BEEF-vdW gives Ba5Nb4O15 (P-3m1) an average volume per atom of 14.9 Å³/atom. In the lab, it shows a volume of 14.28 Å³/atom (298 K, diffraction).
r2SCAN0 gives Ga3 Ge2 O10 Pr3 S3 (P6̄2c) an average volume per atom of 15.4 Å³/atom.
MS2 predicts that C14 HfMn2 (P63/mmc) has an average volume per atom of 14.3 Å³/atom. Experiment gives it a volume of 14.79 Å³/atom (diffraction).
BEEF-vdW predicts that L12-ordered Mn₃Ir has an average volume per atom of 12.9 Å³/atom.
B3LYP predicts that zinc-blende indium antimonide has an average volume per atom of 37.0 Å³/atom. When it is measured, the volume is 34.12 Å³/atom (diffraction).
vdW-DF2 predicts that osmium dioxide (P4₂/mnm) has an average volume per atom of 11.6 Å³/atom. In experiments on it, the volume is 10.75 Å³/atom (diffraction).
r2SCAN gives zinc-blende manganese sulfide an average volume per atom of 21.3 Å³/atom. In the lab, MnS (F-43m) shows a volume of 21.95 Å³/atom (diffraction).
AM05 gives K4 Nb2 S11 (Pca2₁) an average volume per atom of 27.0 Å³/atom. As measured, K4 Nb2 S11 (Pca21) has a volume of 25.87 Å³/atom (293 K, diffraction).
r2SCAN0 gives Th3P4-type La₃Se₄ an average volume per atom of 26.8 Å³/atom. As measured, it has a volume of 26.45 Å³/atom (diffraction).
rVV10 gives osmium digermanide (C2/m) an average volume per atom of 16.6 Å³/atom.
r2SCAN-L predicts that 2H-molybdenum diselenide has an average volume per atom of 21.9 Å³/atom.
OFR2 predicts that zinc bromide (I4₁/acd) has an average volume per atom of 28.9 Å³/atom. Experimentally, ZnBr2 (I41/acd) has a volume of 29.42 Å³/atom (diffraction).
HSE06 predicts that Ir1 Sn2 (Fm3̄m) has an average volume per atom of 21.3 Å³/atom. Experiment gives it a volume of 21.22 Å³/atom (diffraction).
LDA gives Ba2 O18 Te3 V4 (C2/c) an average volume per atom of 14.0 Å³/atom. Experiment gives it a volume of 15.09 Å³/atom (293 K, diffraction).
rVV10 gives FeSi-type chromium monosilicide an average volume per atom of 12.2 Å³/atom. As measured, it has a volume of 12.33 Å³/atom (diffraction).
PBE predicts that rhombohedral antimony has an average volume per atom of 31.9 Å³/atom. When it is measured, the volume is 30.20 Å³/atom (diffraction).
HSEsol predicts that cubic silicon diarsenide has an average volume per atom of 17.8 Å³/atom. Experiment gives SiAs2 (Pa-3) a volume of 18.21 Å³/atom (diffraction).
vdW-DF-cx predicts that benitoite (BaTiSi₃O₉) has an average volume per atom of 13.4 Å³/atom. In experiments on it, the volume is 13.31 Å³/atom (diffraction).
revPBE+D3 predicts that rock-salt LiCl (Fm-3m) has an average volume per atom of 15.7 Å³/atom. Experimentally, LiCl (Fm-3m) has a volume of 17.00 Å³/atom (diffraction).
HSEsol gives zinc-blende aluminum phosphide an average volume per atom of 20.3 Å³/atom.
LAK gives aluminum oxychloride (Pmmn) an average volume per atom of 15.0 Å³/atom. In the lab, AlOCl (Pmmn) shows a volume of 16.71 Å³/atom (diffraction).
r2SCAN predicts that Cs2HgSe2 (Pbam) has an average volume per atom of 42.0 Å³/atom. Experimentally, it has a volume of 39.83 Å³/atom (100 K, diffraction).
RPBE gives Gd₃Ga₅O₁₂ garnet an average volume per atom of 12.6 Å³/atom. When it is measured, the volume is 11.87 Å³/atom (diffraction).
r2SCAN+D4 gives tetragonal LaOCl (P4/nmm) an average volume per atom of 19.4 Å³/atom. When it is measured, the volume is 19.47 Å³/atom (293 K, diffraction).
r2SCAN predicts that Cd1 S4 Yb2 (Fd3̄m) has an average volume per atom of 24.6 Å³/atom. In experiments on it, the volume is 24.24 Å³/atom (diffraction).
PBEsol predicts that bixbyite yttrium oxide has an average volume per atom of 14.7 Å³/atom. Measurements on Y2O3 (Ia-3) find a volume of 14.91 Å³/atom (diffraction).
BLYP predicts that Ag1 La1 Sb2 (P4/nmm) has an average volume per atom of 29.0 Å³/atom.
SCAN gives clinopyroxene LiCrGe₂O₆ (P2₁/c) an average volume per atom of 10.8 Å³/atom. In experiments on LiCrGe2O6 (P21/c), the volume is 10.79 Å³/atom (295 K, diffraction).
HSEsol gives NaClO3 (P213) an average volume per atom of 13.9 Å³/atom. Experimentally, NaClO3 (P213) has a volume of 14.05 Å³/atom (diffraction).
PBE+D3 gives magnesium antimonide (P3̄m1) an average volume per atom of 25.3 Å³/atom. Measurements on Mg3Sb2 (P-3m1) find a volume of 26.18 Å³/atom (diffraction).
PET-OMat (a learned potential that was trained on PBE), at its own relaxed structure and not DFT's predicts that alpha-tin selenide (Pnma) has an average volume per atom of 28.3 Å³/atom. Experimentally, SnSe (Fm-3m) has a volume of 27.27 Å³/atom (diffraction).
PBE gives cubic perovskite CsCaCl3 (Pm-3m) an average volume per atom of 32.6 Å³/atom.